Simulation summary

| Crystal | Space group | Case | measured | Theory | Remark | Result |
|---|---|---|---|---|---|---|
| Fe3Pt3Sb2As | P-6 | - | - | PBE | - | density 12.04 g/cm^3; avg. NN distance rNN 2.624 Å; a-axis length 7.558 Å; c 2.987 Å; average distance from As to its 11 nearest neighbors 2.748 Å; average distance from Sb to its 11 nearest neighbors 2.840 Å |
| hexagonal CdZn2O3 | No. 186 | Va_Zn⁰ (site 2 of 2), periodic cell with 36 atoms | - | PBEsol | - | average outward breathing displacement of the defect's nearest neighbours 0.319 Å; largest displacement of a host atom 0.397 Å |
| orthorhombic HfZrMo2Si2 | No. 26 | Va_Hf⁰, periodic cell with 24 atoms | - | r2SCAN | - | average outward breathing displacement of the defect's nearest neighbours -0.048 Å; largest displacement of a host atom 0.134 Å |
| CrB-type BaPb(001) surface | No. 63 | 14.4-Å-thick slab | - | RPBE+D3 | - | vacuum work function 2.8 eV |
| SnSi3Ge4 | Amm2 | Sb substituting for Sn, under -2% of biaxial strain in the (001) plane, 1 in 4 | - | GFN1-xTB (tight binding) | - | theoretical E_LUMO − E_HOMO 0.000 eV |
| monoclinic WGeSi(100) surface | No. 12 | 8.0-Å-thick slab | - | PBEsol | - | vacuum work function 4.5 eV |
| tin dioxide | - | slab model of the (110) surface, ca. 7 Å thick | - | TPSS | - | electron affinity χ 5.2 eV |
| rhombohedral BiSbTe3 | No. 160 | 2D sheet, 2-layer stack | - | PBEsol | doubtful | electron affinity χ 4.4 eV |
| NiAs-type CrSe | P63/mmc | - | ordered moment 2.9 μB (powder, for Cr, in the basal plane, neutron diffraction) | PBE | not the ground state | N(E) within ~0.2 eV of EF 0.576 states/eV per atom; near-EF spin polarization 36.17 %; largest local spin magnetic moment μ_spin 3.557 μ_B |
| rhombohedral SrSnNCl | No. 160 | Tl_Sr, 14.3% Tl substitution | - | PBE+D3(BJ) | - | total magnetization of the cell 0.999 μ_B; largest local spin magnetic moment μ_spin 0.104 μ_B |
| 4H-silicon carbide(10-10) surface | No. 186 | 8.0-Å-thick slab passivated with hydrogen | bulk SiC (cubic, F-43m): smallest direct gap 6.0 eV (300 K) | PBE0@PBE | - | theoretical minimum direct energy gap 4.430 eV |
| NiAs-type NiTe | P63/mmc | under +0.5% of biaxial strain in the (0001) plane | - | rev-vdW-DF2 | - | N(E) within ~0.4 eV of EF 0.616 states/eV per atom |
| trigonal In3GaSe3S | No. 156 | Va_In⁰ (next to 1 In and 3 Se), periodic cell with 32 atoms | - | r²SCAN+D3(BJ) | - | theoretical largest Eg near the Fermi energy 0.618 eV; theoretical E_LUMO − E_HOMO 0.000 eV |
| orthorhombic In2Al2As3Sb | No. 25 | - | - | HSE06+D3(BJ) | - | theoretical band gap 1.3 eV |
| CuPt-ordered InGaSb2 | R3m | neutral Sb vacancy (next to 1 Ga and 3 In), 28-atom cell, from the pure elements | - | WC | doubtful: it includes the strain energy of another functional's geometry | E_form 1.7 eV |
| rhombohedral GaAlAsBi(11-20) surface | No. 160 | 4.3-Å-thick slab | - | PBE+D3(BJ) | - | theoretical minimum direct energy gap 1.503 eV |